NdPdTl (P-62m): calculated and measured properties

Volume
- calculated, r2SCAN: 23.54 Å³/atom
- measured: 22.92 Å³/atom (diffraction)